[DFT-PBEsol] Sc4CuAg3O8 (space group R-3m, No. 166): volume = 13.3 Å³/atom
[DFT-PBEsol] AgIn3 (space group P-6m2, No. 187): density of states within about 0.2 eV of the Fermi level = 0.429 states/eV per atom, mean Fermi velocity = 10.37 10⁵ m/s
[hybrid DFT (HSE06)] L10 AuCu (remark: doubtful: it relaxed to a cell whose proportions differ from the given one's by over 8%): density of states within about 0.4 eV of the Fermi level = 0.214 states/eV per atom
[DFT-PBEsol] Pd4Au5, (001)-oriented slab, ≈12-Å-thick layer, film plane {100} in the underlying cubic frame, outermost Au exchanged for Zn: work function = 4.89 eV
[DFT (r2SCAN)] MgCdZnO3 (space group P-4m2): lattice constant a = 3.327 Å, lattice constant c = 14.26 Å
[HSEsol] Sn4S5SeTe2 (space group Pm): density of states within about 0.4 eV of the Fermi level = 0.149 states/eV per atom
[mBEEF] Nb4GeC2Sb (space group P-6m2), Si substituting for Ge, 1 in 4: density of states within about 0.4 eV of the Fermi level = 0.446 states/eV per atom
[DFT-PBEsol] LaPtGa3 (space group I4mm): density of states within about 0.2 eV of the Fermi level = 0.461 states/eV per atom, shear modulus (Hill average) = 39.43 GPa, Young's modulus (Hill average) = 104.5 GPa, elastic constant C11 = 144.0 GPa, elastic constant C12 = 63.79 GPa, elastic constant C13 = 83.45 GPa
[hybrid DFT (HSE06)] Cu3Nb2O8 (space group P-1, No. 2) (remark: not the ground state; doubtful): calculated widest gap near the Fermi level = 2.859 eV; vs experiment: Cu3Nb2O8 (P-1): band gap = 2.5 eV (film, 145 nm, 295 K, UV-vis absorption edge)
[vdW-DF-cx] MgIrP (space group Pnma, No. 62), point defect Zn_Mg, sublattice concentration 1/8 (remark: doubtful: it includes the strain energy of another functional's geometry): substitution energy = 1.30 eV
[hybrid DFT (HSE06)] Mn2Ga5 (space group P4/mbm, No. 127), (100) surface, 8.7-Å-thick slab: calculated band gap = 0.00 eV
[hybrid DFT (HSE06)] Ti8N3O (space group C2/m, No. 12), point defect Se_N (site 1 of 2), sublattice concentration 1/9: substitution energy = 4.04 eV
[HSE06+D3(BJ)] CaSb2F12 (space group C2, No. 5) (remark: doubtful: it includes the strain energy of another functional's geometry): energy of formation = -2.72 eV/atom
[MACE-MPA-0 (machine-learned potential)] Ti2V2SiC2 (space group C2/m, No. 12) (remark: doubtful: it relaxed to a cell whose proportions differ from the given one's by over 8%): volume = 13.2 Å³/atom
[HISS+SOC] AuCu2 (space group I4/mmm, No. 139), (110) surface, 6.5-Å-thick slab: density of states within about 0.2 eV of the Fermi level = 0.193 states/eV per atom
[r2SCAN+rVV10] Cd2SeTe (space group P3m1, No. 156), point defect Cl_Te, sublattice concentration 1/9: substitution energy = -0.02 eV
[hybrid DFT (HSE06)] Pd7Cu4Ga (space group P-3m1, No. 164), (10-10) surface, 11.0-Å-thick slab: work function = 4.69 eV
[DFT (r2SCAN)] Cr2Se3 (space group P-31c) (remark: doubtful: the average over energy may be far from the value at the Fermi level itself, and can even change the other way): spin polarisation near the Fermi level = 86.44 %
[r2SCAN+SOC] MoMn2Ga (space group Fm-3m, No. 225) (remark: doubtful): density of states within about 0.2 eV of the Fermi level = 0.455 states/eV per atom, largest spin moment on one atom = 3.454 μB, largest orbital moment on one atom, in size = 0.008 μB
[DFT-PBEsol] Ti3Ni5 (space group P4/mmm): volume = 12.3 Å³/atom
[DFT (r2SCAN)] TaNbSe8 (space group P422, No. 89), (100) surface, 17.6-Å-thick slab: work function = 5.45 eV
[r2SCAN+D3(BJ)] zinc telluride (space group R-3m, No. 166), 2D sheet, 2L: ionization energy = 5.26 eV; vs experiment: ZnTe (F-43m): ionisation energy = 5.79 eV
[MACE-MPA-0 (machine-learned potential)] Ti5VC3N3 (space group Pm, No. 6), point defect Vac_Ti^{0} (next to 1 C and 5 N), 24-atom cell, chemical potentials of the pure elements: defect formation energy = 5.19 eV
[DFT-PBEsol] LaYBi (space group I4/mmm, No. 139): elastic constant C33 = 126.6 GPa, elastic constant C44 = 32.90 GPa, Poisson's ratio (Hill average) = 0.239, longitudinal speed of sound in a polycrystal = 3.584 km/s, transverse speed of sound in a polycrystal = 2.099 km/s, elastic Debye temperature = 223.8 K